DFT results

formula; space group; case; expt.; functional; calculated E_gap [eV]
At2Br2Cs2Pb; I4/mmm, #139; external pressure of 1.5 GPa; -; r2SCAN; 2.2
In2Sn; C2/m; -; -; r2SCAN; 0.0
ordered ZrPtGa0.5Al0.5; P-6m2, #187; -; -; r2SCAN; 0.0
cadmium lead sulfide (CdPb3S4); Pm-3m, #221; -; -; HSE06; 0.0
TiRhCuSn intermetallic; F-43m, #216; -; -; HSE06; 0.3
barium gold silicide (BaAu2Si2); Fmmm, #69; -; -; HSE06; 0.0
Mg4CdZnO6; P-3m1; -; -; mBJ; 3.7
tin bismuth sulfide (SnBi4S7); P-3m1, #164; -; -; HSE06; 1.1
O4SiTi; P63mc, #186; -; -; evGW0@r2SCAN; 7.4
barium lanthanum niobium oxide (Ba2LaNbO6); C2/m, #12; under uniaxial strain of -2% in the [100] direction; -; HSE06; 4.6
AlCdSSb; R3m, #160; -; -; DD-RSH-CAM; 1.2
lithium yttrium sulfide (LiYS2); R-3m, #166; -; -; DD-r2SCANH; 3.4
TaNb2Mo5 intermetallic; I4/mmm, #139; biaxially strained by -1.5% in the (001) plane, cell otherwise fixed; -; HSE12+SOC; 0.0
PbHfSe3; P-1; -; -; DD-r2SCANH; 1.1
GdIr3Pt2 intermetallic; Cmmm, #65; -; -; r2SCAN; 0.0
SrY2Al9; R-3m; -; -; M06-SX; 0.0
ordered In0.4Ga0.2Al0.4N; Imm2, #44; -; -; optB86b-vdW; 1.2
LuNbAl4; F-43m; -; -; LDA; 0.0
Sc3Au2Zn3 intermetallic; P-62m, #189; -; -; TM; 0.0
RuAu3 intermetallic; Cmmm, #65; -; -; HSE06; 0.0
C4SiTaTi2; P3m1, #156; under uniaxial strain of -0.8% in the [0001] direction; -; HSE06; 0.0
wurtzite InP; -; -; InP (P63mc): band gap = 1.42 eV (nanostructure, 300 K, photoluminescence); optB88-vdW; 0.3
GeLi2S4Th; P2/m, #10; -; -; TASK; 2.0
Ba4SSe3; R-3m; -; -; PBEsol; 1.9
CsCl-type RuTi; -; under uniaxial strain of -3% in the [111] direction; unstrained RuTi (B2, Pm-3m): band gap = 0 eV (a metal, no gap); LDA; 0.0
sodium sulfide (NaS); R3m, #160; -; -; PBEsol+D3+SOC; 1.0
gallium phosphide (GaP3); R-3m, #166; -; -; HSE06; 0.0
Rh3Pt3Au2Zn4 intermetallic; I4/mmm, #139; -; -; HSE06; 0.0
silver copper aluminum telluride (AgCuAl2Te4); I-4, #82; -; -; MS2; 1.5
Al4NSb3; I-42m, #121; +4.5% strain along the [110] axis, no transverse cell relaxation; -; HSE06; 0.4
zincblende CdSe; F-43m, #216; -; band gap = 1.67 eV (zincblende); mTASK; 2.2
AgBiOSe; P4/nmm, #129; -; band gap = 0.95 eV (powder, diffuse reflectance); HSE06; 1.1